Within r²SCAN, La_Ta in 2H-TaS₂ (1 in 8) (remark: doubtful: it includes the strain energy of another functional's geometry) is found to have a substitution energy E_sub of 0.83 eV. An isolated sheet of monoclinic V₂O₅ in P2₁/c (2 layers) was studied in LDA, where its computed Eg^dir equals 2.360 eV. In the lab, bulk V2O5 (Pmmn) shows a smallest direct gap of 2.3 eV (powder, diffuse reflectance). Within r²SCAN+D3(BJ), monoclinic ScTaO₄ in P2/m is found to have a strong-absorption edge at α = 10 × 10⁴ cm⁻¹ of 4.669 eV, a 589 nm reflectivity of 13.71 %, a real refractive index (589 nm) of 2.176, a 589 nm extinction coefficient of 0.000, a real refractive index (193 nm) of 2.156 and a 193 nm extinction coefficient of 1.132. Within r²SCAN, a (100) slab of tetragonal Ti₂NbCN₂ in I4mm (9.1 Å film) is found to have a density of electronic states g(E) within roughly 0.2 eV on either side of the Fermi level of 0.408 states/eV per atom. orthorhombic ScNi₂Pt₂Zn in Imm2 was studied in r²SCAN, where its cell volume per atom equals 14.6 Å^3/atom. Within r²SCAN, Ti5RhSb2 in I4/mcm is found to have a density of electronic states g(E) within roughly 0.4 eV on either side of the Fermi level of 1.148 states/eV per atom. Within PBEsol, Ga substituting for Hg (site 2 of 2) in Cd4Hg2Se5Te in P3m1 (1 in 6) (remark: doubtful) is found to have a net spin magnetic moment per cell of 0.263 Bohr magnetons and a maximum atom-resolved spin moment of 0.020 Bohr magnetons. Ir substituting for Pt in SrMg2Pt in R3m (1 in 8) was studied in HSE06, where its density of electronic states g(E) within roughly 0.4 eV on either side of the Fermi level equals 0.488 states/eV per atom. Within r²SCAN, Gd_Ta in orthorhombic Ta₂O₅ in Cmmm (1 in 12) (remark: doubtful: it includes the strain energy of another functional's geometry) is found to have a substitution energy E_sub of 4.32 eV. Within PBEsol, a neutral Ba vacancy (next to 2 Ag and 1 Au) in Ba8AuAg3 in R-3m (24-atom cell, from the pure elements) is found to have a defect formation energy of 1.58 eV. Within HISS, hexagonal YTlSSe in P6₃mc is found to have a computed maximum gap around the Fermi energy of 2.073 eV and a computed energy gap between occupied and unoccupied states of 2.073 eV. Within PBEsol, a (100) slab of orthorhombic CsYbI₃ in Pnma (8.6 Å film) is found to have a computed Eg^dir of 0.947 eV. Within HISS, the (110) surface of V3PN in Cmcm (11.7 Å film) (remark: doubtful: it includes the strain energy of another functional's geometry) is found to have an E_surf of 2.34 J/m2. Within vdW-DF-cx, a (10-10) slab of hexagonal Ca₃Pt₂In₃ in P-62m (19.1 Å film) (remark: doubtful) is found to have a density of electronic states g(E) within roughly 0.2 eV on either side of the Fermi level of 0.577 states/eV per atom. monoclinic NaLiMgTe₂ in Cm was studied in HSE06, where its computed band gap equals 2.77 eV. Within HSE06, Sc substituting for Ba (site 2 of 2) in Ba3W2O9 in R-3m (1 in 6) is found to have a computed maximum gap around the Fermi energy of 3.233 eV, a computed energy gap between occupied and unoccupied states of 0.000 eV and a maximum atom-resolved spin moment of 0.450 Bohr magnetons.